DFT results

Q: What does PBEsol give for a (110) slab of ordered RbBr0.5I0.5 [P4/mmm] (t_film = 10.6 Å)?
A: The electron affinity is 1.68 eV.

Measurements on CuGaSe2 (I-42d) find an electron affinity of 4 eV.
Task: estimate the PBE result for a (110) slab of chalcopyrite CuGaSe2 [I-42d] (t_film = 6.0 Å).
Answer: electron affinity 4.55 eV

As measured, the (110) surface of ZnSe (F-43m) has an electron affinity of 4.12 eV ((110) face, photoemission ionisation energy minus band gap).
Task: estimate the HSE06@PBE result for a (110) slab of zinc-blende ZnSe (t_film = 6.1 Å).
Answer: electron affinity 3.54 eV

In the lab, ZrO2 (phase not stated) shows an electron affinity of 2.4 eV.
Q: What does PBEsol give for a (100) slab of ZrO2 [P4_2/nmc] (t_film = 9.1 Å)?
A: The electron affinity is 2.28 eV.

Q: What does HSE06 give for a (11-20) slab of ordered Ga0.5Al0.5As [P3m1] (t_film = 6.0 Å)?
A: The electron affinity is 4.33 eV.

As measured, In2O3 (Ia-3) has an electron affinity of 4.5 eV.
Task: estimate the HSE06@PBE result for the (001) surface of In2O3 [C2/c] (5.3 Å film).
Answer: electron affinity 5.04 eV

Task: estimate the HSEsol result for a (11-20) slab of Ga2AlAsSb2 [P3m1] (t_film = 4.3 Å).
Answer: electron affinity 3.63 eV

Task: estimate the HSE06@PBE result for a (100) slab of NaInSeTe [C2/m] (t_film = 12.0 Å).
Answer: electron affinity 3.81 eV

Task: estimate the PBE result for a (11-20) slab of ordered Mg0.75Zn0.25O [R-3m] (t_film = 4.5 Å).
Answer: electron affinity 3.76 eV

Q: What does PBE give for a (001) slab of orthorhombic BiF3 (t_film = 7.6 Å)?
A: The electron affinity is 3.29 eV.

Task: estimate the PBE0@PBE result for the (001) surface of HfSnO4 [P21/c] (10.7 Å film).
Answer: electron affinity 3.45 eV

Task: estimate the revPBE result for the (11-20) surface of GeSi3C3Sn [P3m1] (6.7 Å film).
Answer: electron affinity 3.95 eV

Q: What does revPBE+D3(BJ) give for a (11-20) slab of ordered GaAs0.5Sb0.5 [P3m1] (t_film = 4.2 Å)?
A: The electron affinity is 3.50 eV.

Measurements on BaSe (cubic, Fm-3m) find an electron affinity of 0.95 eV (298 K).
Q: What does PBE give for the (001) surface of rock-salt BaSe [Fm-3m] (13.3 Å film)?
A: The electron affinity is 2.30 eV.

Task: estimate the PBE result for a (11-20) slab of ordered Hg0.5Zn0.5S [P3m1] (t_film = 7.9 Å).
Answer: electron affinity 4.31 eV

Q: What does PBE give for a 2D sheet of SnSSe (remark: doubtful)?
A: The electron affinity is 5.24 eV.